{"formula": "W6SiAs", "sg": "Pm-3", "case": "keeping the V6SiAs lattice", "xc": "DFT (PBEsol)", "electron-phonon coupling constant λ": 0.441, "mean free path of electrons at 300 K [nm]": 9.128}
{"formula": "Mg4ZnS4Te", "sg": "Imm2", "xc": "r2SCAN+SOC", "calculated lowest direct bandgap [eV]": 2.001}
{"formula": "NaLuRuH6", "sg": "F-43m", "case": "sheared by +2.25% between the [110] and [001] axes", "xc": "DFT (PBEsol)", "remark": "without LO-TO splitting", "ω_max(Γ) [cm⁻¹]": 1866}
{"formula": "NbSbP2O10", "sg": "P4mm", "xc": "DFT (PBEsol)", "compression modulus [GPa]": 151}
{"formula": "Mg2ZnO3", "sg": "C2/c", "xc": "DFT (r2SCAN)", "formation energy from the elements [eV/atom]": -2.50}
{"formula": "Sr2KTl3O4", "sg": "Cm", "xc": "r2SCAN+D3(BJ)", "G_VRH [GPa]": 17.85, "Hill-averaged Young's modulus [GPa]": 46.25, "maximum zone-centre vibrational frequency of the computational cell [cm⁻¹]": 435.8, "enthalpy of mixing ΔH_mix from the R-3m end members SrTl2O2 and SrK2O2 [meV atom⁻¹]": -76.00, "Poisson's ratio (Hill)": 0.296, "aggregate compressional wave velocity VP [km/s]": 2.927}
{"formula": "GaAl4N5", "sg": "Immm", "xc": "PET-OMat-S (machine-learned potential)", "minimum optical phonon frequency ω_min at the Γ point (imaginary modes negative) [cm⁻¹]": 149.3, "κl,avg (300 K) [W m⁻¹ K⁻¹]": 21.26, "average κL at 300 K (isotopically pure) [W m⁻¹ K⁻¹]": 21.36}
{"formula": "Ir2GaAl", "sg": "P4/mmm", "xc": "MACE-MPA-0 (machine-learned potential)", "remark": "without LO-TO splitting", "ω_max(Γ) [cm⁻¹]": 337}
{"formula": "cubic perovskite KTaO3", "xc": "DFT (LDA)", "mean atomic volume [Å3/atom]": 12.3, "measured": "volume = 12.69 Å³/atom (298 K, diffraction)"}
{"formula": "Be4Si3CN8", "sg": "C2", "case": "-3.6% [001] uniaxial strain", "xc": "B3LYP", "calculated lowest direct bandgap [eV]": 5.565}
{"formula": "GeO", "sg": "P213", "xc": "DFT (r2SCAN)", "minimum optical phonon frequency ω_min at the Γ point (imaginary modes negative) [cm⁻¹]": 117.9, "κl,avg (300 K) [W m⁻¹ K⁻¹]": 8.617, "average κL at 300 K (isotopically pure) [W m⁻¹ K⁻¹]": 8.786}
{"formula": "HfZrS4", "sg": "P2/m", "xc": "r2SCAN+rVV10", "calculated band gap Eg [eV]": 1.20}
{"formula": "ZrNb2ReS8", "sg": "P3m1", "case": "-1.6% biaxial strain in the (0001) plane", "xc": "vdW-DF", "remark": "doubtful: a missing or small moment may come from starting with too little spin, or none", "magnetic moment [μB/atom]": 0.01}
{"formula": "Ni2PdSn", "sg": "P4/mmm", "xc": "DFT (r2SCAN)", "remark": "doubtful", "phonon resistivity ρph perpendicular to c at T = 300 K [μΩ·cm]": 44.27, "ρph(300 K) along c [μΩ·cm]": 38.74, "electron-phonon coupling constant λ": 0.109, "mean free path of electrons at 300 K [nm]": 11.85}
{"formula": "NbMoCN", "sg": "R3m", "xc": "DFT (PBEsol)", "remark": "without LO-TO splitting", "ω_max(Γ) [cm⁻¹]": 713}
{"formula": "BaSi2", "sg": "C2/m", "xc": "DFT (PBEsol)", "mass density [g cm⁻³]": 4.376, "mean distance to the closest neighbouring atom [Å]": 2.736, "lattice constant a [Å]": 12.15, "unit-cell parameter b [Å]": 4.176, "unit cell dimension c [Å]": 7.171, "angle β between the conventional lattice vectors a and c [degrees]": 126.2, "measured": "BaSi2 (orthorhombic BaSi2 type, Pnma): density = 3.54 g/cm³"}
{"formula": "CsBr3", "sg": "P-1", "xc": "optB86b-vdW", "remark": "doubtful: it includes the strain energy of another functional's geometry", "formation energy from the elements [eV/atom]": -1.23, "measured": "CsBr3 (Pnma): formation enthalpy = -432.6 kJ/mol (298.15 K, National Bureau of Standards evaluation of measurements)"}
{"formula": "rock-salt LaO", "sg": "Fm-3m", "case": "+1.5% biaxial strain in the (001) plane", "xc": "HISS+SOC", "density of states within about 0.2 eV of the Fermi energy [states/eV per atom]": 0.404, "average band velocity magnitude at EF [10⁵ m/s]": 9.013}
{"formula": "HfTi4S10", "sg": "C2/m", "xc": "r2SCAN+rVV10", "mass density [g cm⁻³]": 3.833, "mean distance to the closest neighbouring atom [Å]": 2.425, "lattice constant a [Å]": 21.31, "unit-cell parameter b [Å]": 3.466, "unit cell dimension c [Å]": 8.323, "angle β between the conventional lattice vectors a and c [degrees]": 103.3}
{"formula": "BeGaAlSe4", "sg": "I-4", "case": "(001) biaxial strain, ε = -1.6%", "xc": "PET-OMAD-S (machine-learned potential)", "remark": "without LO-TO splitting", "ω_max(Γ) [cm⁻¹]": 492}
{"formula": "WC-type NbN", "sg": "P-6m2", "xc": "HSE12", "mean atomic volume [Å3/atom]": 10.6, "measured": "volume = 10.44 Å³/atom (diffraction)"}
{"formula": "hexagonal MgB2", "xc": "DFT (PBEsol)", "mean atomic volume [Å3/atom]": 9.5, "measured": "volume = 9.68 Å³/atom (diffraction)"}
{"formula": "PbMgZn2Se2Te2", "sg": "Cm", "xc": "hybrid DFT (HSE06)", "calculated lowest direct bandgap [eV]": 2.219, "reciprocal of the direction-averaged inverse hole effective mass [m_0]": 0.885}
{"formula": "BaMnGa2Ge", "sg": "P4/mmm", "case": "+1.2% biaxial strain in the (100) plane", "xc": "DFT (PBEsol)", "minimum optical phonon frequency ω_min at the Γ point (imaginary modes negative) [cm⁻¹]": 98.01}
{"formula": "Ta2VRu3Co3Pt3", "sg": "P-1", "xc": "PET-OMat-S (machine-learned potential)", "G_VRH [GPa]": 147.5, "Hill-averaged Young's modulus [GPa]": 366.8, "maximum zone-centre vibrational frequency of the computational cell [cm⁻¹]": 247.1, "enthalpy of mixing ΔH_mix from the Pmmm end members VRuCoPt and TaRuCoPt [meV atom⁻¹]": 11.76, "Poisson's ratio (Hill)": 0.244, "aggregate compressional wave velocity VP [km/s]": 5.438}
{"formula": "Zr4C3O", "sg": "Pm-3m", "xc": "HISS+SOC", "remark": "doubtful: the cell and its end members may not have kept one structure", "enthalpy of mixing ΔH_mix from the Fm-3m end members ZrC and ZrO [meV atom⁻¹]": -154.2}
{"formula": "Mg2Sn2P3As", "sg": "C2", "case": "+2.25% biaxial strain in the (001) plane", "xc": "DFT (LDA)", "mean atomic volume [Å3/atom]": 25.8}
{"formula": "HfSnSe2Te2", "sg": "P-3m1", "case": "-3.6% uniaxial strain along [0001]", "xc": "rev-vdW-DF2", "density of states within about 0.2 eV of the Fermi energy [states/eV per atom]": 0.190, "strain energy per atom [meV atom⁻¹]": 4.099, "uniaxial stress (tension positive) [GPa]": -1.214}
{"formula": "Ca2CuGa", "sg": "Fm-3m", "xc": "WC", "compression modulus [GPa]": 45}
{"formula": "MnCo2Sn", "sg": "Fm-3m", "case": "+3% uniaxial strain along [110], other dimensions held", "xc": "PBEsol+DMFT", "calculated band gap Eg [eV]": 0.00}
{"formula": "Zr2PdAl3", "sg": "R-3m", "case": "+1.5% [1-100] uniaxial strain", "xc": "PET-OMat-S (machine-learned potential)", "mean atomic volume [Å3/atom]": 17.7}
{"formula": "WFe5", "sg": "P-62m", "case": "keeping the WNi5 lattice", "xc": "hybrid DFT (HSE06)", "magnetic moment [μB/atom]": 2.11}